Simulation summary

tetragonal PdNiAu6 [I4/mmm, tetragonal] by r2SCAN meta-GGA => formation energy 0.01 eV/atom
rhombohedral Ti3Te4 [R-3, rhombohedral] by PET-OMat-S (machine-learned potential) => volume 28.7 Å³/atom
monoclinic C8H4N2S2 [P21/c, monoclinic], at 4.5 gigapascals by r2SCAN+D4 => volume 9.7 Å³/atom; vs measured: C8H4N2S2 (P21/c) at ambient pressure: volume = 11.69 Å³/atom (153 K, diffraction)
trigonal MgLaNi2Sb2 [P-3m1, trigonal] by DFT (PBEsol) => volume 19.7 Å³/atom
cubic CoNb [Pm-3m, cubic] by r2SCAN meta-GGA => net magnetic moment 0.93 μB/atom
K2CdSiTe4 [I-42m], +2% biaxial strain in the (110) plane by HSE06 hybrid DFT => strain normal to the (110) plane -1.210 %
triclinic C3Se8 [P-1, triclinic], at 1 gigapascals by rVV10 => hole mass (harmonic mean over directions) 0.905 m_e
Hf2CrSi2 [C2/m], no spin by MS1 => density of states within about 0.4 eV of the Fermi level 0.613 states/eV per atom